Calculated properties

TiNbRuMo [F-43m] by GGA-PBEsol => DOS near E_F (about ±0.4 eV) 0.711 states/eV per atom
Rb4PdPtC4 [C2/m] by HSE06@PBE => computed electronic band gap 2.21 eV
shandite-type Co3InSnS2, aluminum substituting for tin, 1 in every 4 substituted by GGA-PBE => substitutional energy -0.08 eV
RuAg2(111) slab [Fm-3m], t_film = 10.8 Å by LDA (remark: doubtful: it includes the strain energy of another functional's geometry) => surface energy γ 1.10 J m-2
WMoCuAl5 [P4/mmm], niobium substituting for tungsten, 1 in every 4 substituted by optB86b-vdW => DOS near E_F (about ±0.4 eV) 0.205 states/eV per atom
Cr2AsPS8, 2D form by HSE => ionization potential (IP) 6.73 eV
W2Cr5 [C2/m] by optB88-vdW => computed electronic band gap 0.00 eV
Hf5Zr2N7 [R-3m] by r²SCAN => unit cell dimension a 3.203 Å, cell parameter along the c axis 55.10 Å
Nb4V2C3 [C2/m] by r2SCAN+D3(BJ)-ATM+SOC => DOS near E_F (about ±0.4 eV) 0.503 states/eV per atom
Ti2N2S [Cmc21] by MACE-MPA-0 (machine-learned potential) => cell volume per atom 18.5 A^3/atom
CrF2 [P21/c], (010) surface, 11.6 Å film by PBE+U => total magnetic moment per atom 1.33 μ_B/atom
InGaNAs [P3m1], (11-20) surface, 7.4 Å film by GGA-PBE => computed electronic band gap 0.30 eV
ZrTiSi2(010) slab [Pmc21], t_film = 10.3 Å by LDA (remark: doubtful: it includes the strain energy of another functional's geometry) => surface energy γ 2.75 J m-2
Ca2NCl(11-20) slab [R-3m], t_film = 5.4 Å by GGA-PBE => computed electronic band gap 0.70 eV
GeSiN2O(100) slab [P21], t_film = 19.2 Å by GGA-PBEsol => average nearest-neighbor distance 1.690 Å, film thickness t from the outermost nuclear positions 17.68 Å, minimum nearest-neighbour distance 1.605 Å
Pt2Al3 [P-3m1] by GGA-PBEsol => DOS near E_F (about ±0.2 eV) 0.176 states/eV per atom
Ga5AlN6 [Cm], neutral antisite aluminum on the gallium sublattice (site 1 of 5), 36-atom supercell by PBEsol+D3(BJ) => computed widest DOS gap near the Fermi level E_F 2.134 eV, computed HOMO-LUMO energy gap ΔE_HL 2.134 eV
chalcopyrite AgGaSe2, zinc substituting for silver, 1 in every 8 substituted by GGA-PBE => substitutional energy 0.06 eV
TiSnS2Se2 [C2/m], 2D form, 2-layer-thick film by GGA-PBEsol => electron work function 5.90 eV
CsCl-type RuAl(110) slab, t_film = 12.6 Å by r²SCAN => DOS near E_F (about ±0.2 eV) 0.845 states/eV per atom
ZrTa5C6 [P-3m1] by GGA-PBEsol => compression modulus 325 GPa
TiTaRu2Al2 [Pmm2] by PET-OMat-S (machine-learned potential) => enthalpy of formation -0.44 eV atom⁻¹
BaPb3 [R-3m], (0001) surface, 22.9 Å film by GGA-PBE => DOS near E_F (about ±0.2 eV) 0.488 states/eV per atom
α-GeSe [Pnma], sheet, 1 layer by rev-vdW-DF2 => electron affinity 3.54 eV; vs experiment: GeSe (Pnma): electron affinity = 4.27 eV (ionisation energy less the band gap)